Within r²SCAN, MgHfZrPd [P4mm] is found to have a cell parameter a of 3.273 Å, a lattice parameter c of 7.436 Å, a density ρ of 8.347 g/cm³, an avg. NN distance r_NN of 2.871 Å and an average distance from Hf to its 13 nearest neighbors of 3.066 Å.

SiBiTe3 [P-31m] was studied in HSE06+D3, where its theoretical minimum direct band gap equals 1.391 eV. In the lab, SiBiTe3 (R-3) shows a band gap of 0.25 eV (infrared absorption edge).

PtNiGe [P4/nmm] was studied in r²SCAN, where its mean atomic volume equals 13.6 Å³/atom.

W2CoIr3 [R-3m] was studied in MS-PBEl (remark: not the ground state), where its theoretical VBM–CBM gap equals 0.00 eV.

Within HSE12s, L10 MnPd [P4/mmm] (ε_[110] = -2.25%, uniaxial) is found to have a theoretical VBM–CBM gap of 0.00 eV.

Within PET-MAD-S 1.6 (machine-learned potential), Fr2AsOCl4F [I4mm] (uniaxial [001] strain of -2.4%, laterally clamped) (remark: without LO-TO splitting) is found to have a maximum zone-center phonon frequency (no LO-TO splitting) of 826 cm-1.

Within PET-OMat-S (machine-learned potential), MoAu3Zn2 [P4/mmm] is found to have a bulk modulus K of 132 GPa.

Within mTASK, ordered In0.25Al0.75As0.5Sb0.5 [R3m] is found to have a theoretical VBM–CBM gap of 1.61 eV.

Within optB88-vdW, Cu2HgGeSe3Te [Cm] is found to have a density of states N(E) averaged over approximately E_F ± 0.4 eV of 0.154 states/eV per atom.

Al4NAs2Sb [I-4] was studied in HSE, where its E_form equals -0.53 eV atom⁻¹.

Ba2SCl2 [P-3m1] was studied in HSE06+D3, where its minimum optical phonon frequency ω_min at the Γ point (imaginary modes negative) equals 62.70 cm-1.

Be2Hg4TeSe5 [Cm] (-1.5% biaxial strain in the (001) plane) was studied in PET-OMAD-S+D3(BJ) (machine-learned potential), where its minimum optical phonon frequency ω_min at the Γ point (imaginary modes negative) equals 24.00 cm-1.

CrB3 [R-3m] was studied in LDA, where its E_form equals -0.30 eV atom⁻¹.

Within GGA-PBEsol, MgHg2Zn3S6 [P3m1] (at 1.5 GPa) is found to have a minimum optical phonon frequency ω_min at the Γ point (imaginary modes negative) of 19.76 cm-1.

ZnRh2NiC [P4/mmm] was studied in HSE, where its minimum optical phonon frequency ω_min at the Γ point (imaginary modes negative) equals 105.5 cm-1.

Within rVV10, LiRhF4 [Cmmm] is found to have a minimum optical phonon frequency ω_min at the Γ point (imaginary modes negative) of 51.60 cm-1.

Within HSE06+D3(BJ), TaReS3Se [P3m1] is found to have a bulk modulus K of 64 GPa.

MgZnPbSnS4 [P2/m] was studied in r²SCAN, where its E_form equals -0.80 eV atom⁻¹.

Sr2CdBi2 [Cmc2_1] (in the Sr2CdSb2 lattice) was studied in HSE, where its minimum optical phonon frequency ω_min at the Γ point (imaginary modes negative) equals 41.48 cm-1.

Ag2ZnSnS4 [Pc] (+1.5% biaxial strain in the (001) plane, other dimensions held) was studied in GGA-PBEsol, where its theoretical VBM–CBM gap equals 0.46 eV.

Na2AgCuSe2 [P-6m2] was studied in r²SCAN (remark: without LO-TO splitting), where its maximum zone-center phonon frequency (no LO-TO splitting) equals 204 cm-1.

Within HSE, chalcopyrite CuAlS2 [I-42d] (+1% uniaxial strain along [001]) is found to have a theoretical minimum direct band gap of 3.166 eV. Experimentally, unstrained CuAlS2 (chalcopyrite, I-42d) has a band gap of 3.5 eV (298 K).

Within PET-MAD-S 1.6 (machine-learned potential), CsZn4P2As [P4/mmm] is found to have a bulk modulus K of 41 GPa.

Li2PbGeTeS2Se [Cm] was studied in MACE-MPA-0 (machine-learned potential), where its highest phonon frequency at q = 0 for the cell used in the calculation equals 355.1 cm-1.

Within r²SCAN, RbTlPdF3Br [Pm] (+2% biaxial (001) strain at constant perpendicular cell length) is found to have an average high-frequency dielectric constant of 3.101 and a static refractive index n(0) averaged over directions of 1.761.

Within r²SCAN, NaGeAs [R3m] is found to have a mean atomic volume of 23.4 Å³/atom.

Within HSEsol, Hf4ZrS6Se4 [P3m1] is found to have a theoretical VBM–CBM gap of 1.20 eV.

TaMoW2 [Fm-3m] was studied in GGA-PBEsol, where its E_form equals -0.08 eV atom⁻¹.

Within GGA-PBEsol, AlNbO4 [P2/c] (remark: without LO-TO splitting) is found to have a maximum zone-center phonon frequency (no LO-TO splitting) of 828 cm-1.

Ir5Ni [P4/mmm] (biaxially strained by +2% in the (110) plane) was studied in r2SCAN+SOC, where its theoretical VBM–CBM gap equals 0.00 eV.

CeScSi [I4/mmm] (biaxially strained by -2% in the (001) plane) was studied in GGA-PBEsol, where its net magnetization equals 0.30 μB/atom.

Within r2SCAN+D3(BJ)-ATM, Pd3Ag [Cmmm] is found to have a density of states N(E) averaged over approximately E_F ± 0.4 eV of 1.011 states/eV per atom.